Simulation summary

crystal	space group	system	functional	remark	result	observed
tetragonal LaBiAl₂O₆	I4̄2m, tetragonal	+2.4% equibiaxial strain in (001)	r2SCAN	-	atomic volume 11.1 Å³ per atom	-
rhombohedral BiAlO₃	R3m, rhombohedral	+1.5% equibiaxial strain in (0001)	PBEsol	-	effective mass of electrons 0.31 mₑ	-
V₃GeSe₈	-	sheet, strained +4.8% along both in-plane axes	LDA	-	computed band gap 0.00 eV	-
Ti3CN2	C2/m	-3% biaxial strain in the (001) plane, other dimensions held	PET-OMat-S (machine-learned potential)	-	E(ε) − E(0) 37.43 meV atom⁻¹; average in-plane stress (tensile positive) -21.82 GPa	-
Ta2Se5	Cmmm	-	LDA	-	computed band gap 0.00 eV	-
cubic Co	Fm3̄m, cubic	FM state	MS2	-	D(E) averaged from about 0.4 eV below to about 0.4 eV above EF 0.656 states/eV per atom; near-EF spin polarization -49.02 %; maximum atom-resolved spin moment 1.762 μ_B	Co (cubic close-packed (fcc), nanocrystalline, Fm-3m): ordered moment 1.8 μB (film, 21.6 nm, for Co, 300 K, SQUID magnetometry)
Rh	Fm-3m	-	revTPSS	-	atomic volume 13.7 Å³ per atom	volume 13.75 Å³/atom (diffraction)
orthorhombic In₄NAs₃	Pmm2, orthorhombic	-	LDA	-	atomic volume 23.5 Å³ per atom	-
tetragonal Ta₂WMo₂	I4mm, tetragonal	-1.5% equibiaxial strain in (001)	EAM (force field)	-	E(ε) − E(0) 8.285 meV atom⁻¹; average in-plane stress (tensile positive) -5.353 GPa	-
orthorhombic Mg₃Zn₅Te₈	Pmm2, orthorhombic	Pmm2-ordered, unlike-pair fraction 54%	r2SCAN	-	effective mass of electrons 0.15 mₑ	-
Hg4SeTe3	P-4m2	-	MACE-MPA-0 (machine-learned potential)	-	C44 20.59 GPa; Hill-averaged Poisson ratio 0.333; vL (polycrystal) 2.752 km s⁻¹; transverse elastic wave velocity in the polycrystal 1.377 km s⁻¹; Debye temperature from elastic constants 139.9 K	-
CsPbBrCl2	P4/mmm	-3% biaxial strain in the (100) plane	r2SCAN	-	hole conductivity effective mass (directional harmonic mean) 0.168 mₑ; E(ε) − E(0) 15.15 meV atom⁻¹; average in-plane stress (tensile positive) -2.171 GPa	-
Ba2BiNbO6	P4/mmm	-	PBE	-	formation energy -2.33 eV per atom	-
tetragonal Pb₂ZrNbO₆	P4/mmm, tetragonal	starting from the P4/mmm structure	rSCAN	doubtful: it includes the strain energy of another functional's geometry	formation energy -2.42 eV per atom	-
tetragonal K₃TaO₈	I4̄2m, tetragonal	+0.8% equibiaxial strain in (001)	r2SCAN	doubtful	hole conductivity effective mass (directional harmonic mean) 3.990 mₑ	-
ZrSe2	P-3m1	-	optB88-vdW	-	bulk modulus 40 GPa	-
cubic perovskite CaSnO₃	-	-	SevenNet-l3i5+D3(BJ) (machine-learned potential)	-	formation energy -2.18 eV per atom	-
VTi3Si8	Amm2	-	r2SCAN	-	formation energy -0.47 eV per atom	-
InGa4AlN6	Cm	+2% uniaxial strain along [100]	MACE-MPA-0 (machine-learned potential)	-	E(ε) − E(0) 3.586 meV atom⁻¹; applied uniaxial stress (σ > 0 for tension) 4.735 GPa	-
CrSBr	Pmmn	-	rev-vdW-DF2	-	computed band gap 0.25 eV	band gap 1.5 eV (approximate)
monoclinic Pb₂WO₅	C2/m, monoclinic	-	r2SCAN	-	atomic volume 17.6 Å³ per atom	-
cubic Na₃As	Fm3̄m, cubic	-	HSE03	-	computed Eg^dir 0.702 eV	-
cubic Mg₂Sn	-	-	optB88-vdW	-	Hill-averaged Poisson ratio 0.212; vL (polycrystal) 4.793 km s⁻¹; transverse elastic wave velocity in the polycrystal 2.898 km s⁻¹; Debye temperature from elastic constants 320.4 K	Debye temperature 340 K (from elastic constants, from measured elastic constants)
tetragonal WTaGe₂Si₂	P4mm, tetragonal	-	SCAN	-	formation energy -0.17 eV per atom	-
In5GaSbBi5	Pmm2	-	r2SCAN+D3(BJ)	-	computed band gap 0.00 eV	-
tetragonal MnCoPd₃Ni₃	P4̄m2, tetragonal	-	PBEsol	-	magnetization M 1.06 μ_B/atom	-
hexagonal RuPd₃	P6̄m2, hexagonal	at a pressure of 2 GPa	LDA	-	lattice parameter along the a axis 2.681 Å; c-axis length 17.68 Å; density ρ 12.68 g/cm3; average nearest-neighbor distance ⟨dNN⟩ 2.662 Å; average nearest-neighbor distance at the 12-coordinate Ru site 2.671 Å	-
NaPO3	R-3c	+3% biaxial strain in the (0001) plane	PBE	-	E(ε) − E(0) 4.917 meV atom⁻¹; average in-plane stress (tensile positive) 1.877 GPa	-
Ta2GeTe	Imm2	+3% biaxial strain in the (010) plane, other dimensions held	TPSS	-	D(E) averaged from about 0.2 eV below to about 0.2 eV above EF 0.263 states/eV per atom; avg. Fermi velocity vF 3.786 10⁵ m/s	-
monoclinic Rb₂Fe₂O₃F₂	C2/m, monoclinic	-	PBE+U	-	lattice parameter along the a axis 11.97 Å; lattice parameter b 8.801 Å; c-axis length 6.649 Å; conventional unit cell angle β 91.80 deg	-
monoclinic MgCdCu₂O₄	Pm, monoclinic	-	PBEsol	-	formation energy -1.10 eV per atom	-
orthorhombic CoNi₃Si₂	Pmc2₁, orthorhombic	shear strain of +3% between the [100] and [010] directions	r2SCAN	-	average nearest-neighbor distance ⟨dNN⟩ 2.276 Å; shortest Co–neighbor distance in the first coordination shell 2.293 Å; distance from cobalt to the furthest atom in its first coordination sphere 2.714 Å	-